Simulation summary

PbCdSSe (R3m), +1% uniaxial strain along [0001] by GGA-PBEsol → mean transverse strain -0.355 %
PbZnSeTe (P3m1, no. 156) by PET-OMat-S (machine-learned potential) → lowest optical phonon at the zone centre (negative if imaginary) 25.83 cm⁻¹
β-CsCl by SevenNet-0 (machine-learned potential) → volume 43 Å³ per atom [experimental value: volume = 43.24 Å³/atom (diffraction)]
ZrVC2 (R-3m, no. 166) by r²SCAN → density of states within about 0.2 eV of the Fermi level 0.436 states/eV per atom, mean Fermi velocity 4.137 10⁵ m/s
Hf2P (P-62m) by GGA-PBEsol → volume 17 Å³ per atom
Cu2AlGaO4 (P-3m1, no. 164) by SevenNet-0 (machine-learned potential) (remark: without LO-TO splitting) → top optical phonon 751 cm⁻¹
TiSiO4 (P2, no. 3), +3% biaxial strain in the (100) plane by PBEsol+U (remark: doubtful: the result may have an error that comes from the set-up or the analysis) → hole mass (harmonic mean over directions) 1.958 m_e
GaAl3N4 (R-3m), +1.5% biaxial strain in the (11-20) plane by GGA-PBE → energy relative to the unstrained cell 7.160 meV/atom, mean in-plane stress, positive in tension 8.677 GPa
Ga4N3P (P3m1, no. 156) by GGA-PBEsol → energy of formation -0.4 eV per atom
TiNbO4 (R-3m) by MACE-MPA-0 (machine-learned potential) → volume 10 Å³ per atom
TiVO4 (P2_1/c, no. 14), -1.5% biaxial strain in the (001) plane by HSE → net moment 0.2 μB per atom
YPb2 (P6/mmm, no. 191) by PET-MAD-S 1.6 (machine-learned potential) → shear modulus (Hill average) 9.36 GPa, Young's modulus (Hill average) 26.59 GPa, elastic constant C11 78.49 GPa, elastic constant C12 68.42 GPa, elastic constant C13 38.01 GPa, elastic constant C33 70.28 GPa
YZn4Al8 (I4/mmm, no. 139) by GGA-PBE → volume 17 Å³ per atom
HfSnS4 (P-3m1, no. 164) by PBE+D3(BJ) → volume 22 Å³ per atom
C15 SrPt2 by GGA-PBE → density of states within about 0.2 eV of the Fermi level 0.681 states/eV per atom
In3GaS6 (R3), -1.5% biaxial strain in the (0001) plane by r²SCAN → mean electron mass 0.11 electron masses
Mn2AuGe (P4/mmm, no. 123) by GGA-PBE → volume 16 Å³ per atom
KLaC2O6 (Cm, no. 8), -1.5% biaxial strain in the (001) plane by AM05 → energy relative to the unstrained cell 1.722 meV/atom, mean in-plane stress, positive in tension -1.366 GPa
cubic CsI by optB88-vdW → mean electron mass 0.28 electron masses [experimental value: electron mass = 0.42 m_e (CsCl type, band mass, not polaron mass)]
Mn3FeP4 (Pm, no. 6) by MACE-MPA-0 (machine-learned potential) → volume 11 Å³ per atom
Sn7Si (P3m1) by GGA-PBEsol → volume 35 Å³ per atom
Ge2SeTe, sheet, +2% uniaxial strain in its plane, at right angles to a shortest lattice vector, other dimensions held by DFT-LDA → electron affinity 3.8 eV
GaP (R-3m, no. 166) by GGA-PBE (remark: doubtful: it includes the strain energy of another functional's geometry) → energy relative to the wurtzite structure 122.1 meV/atom
Sr2ZrNbO6 (P4/mmm, no. 123) by SevenNet-l3i5 (machine-learned potential) → lowest optical phonon at the zone centre (negative if imaginary) -36.27 cm⁻¹
MnAlF5 (Cmcm), spins ferromagnetic by mBJ → largest spin moment on one atom 4.697 μB [experimental value: MnAlF5 (phase not stated): ordered moment = 4.05 μB (for Mn, 1.2 K)]
CoCl2, sheet, +2.4% biaxial strain in its plane by DFT-LDA → work function 6.0 eV
NaY2FeO6 (R-3), +3% uniaxial strain along [0001], other dimensions held by mBJ (remark: doubtful) → hole mass (harmonic mean over directions) 1.302 m_e
Zr4S3Se3Te2 (Pm, no. 6) by PBE+D3(BJ) → energy of formation -1.3 eV per atom
GeC (Cm) by PET-OMat-S (machine-learned potential) → volume 12 Å³ per atom
NbMoS4 (P-6m2, no. 187), +1% biaxial strain in the (0001) plane by DFT-LDA → density of states at the Fermi level 0.435 states/eV per atom, energy relative to the unstrained cell 2.838 meV/atom, mean in-plane stress, positive in tension 2.648 GPa
WMoSTe3 (P3m1, no. 156), +1% uniaxial strain along [11-20] by rev-vdW-DF2 → hole mass (harmonic mean over directions) 1.040 m_e, energy relative to the unstrained cell 0.952 meV/atom, uniaxial stress, positive in tension 1.372 GPa
Ge3SiO8 (C2, no. 5), +1.6% biaxial strain in the (010) plane, other dimensions held by GGA-PBE → mean electron mass 0.53 electron masses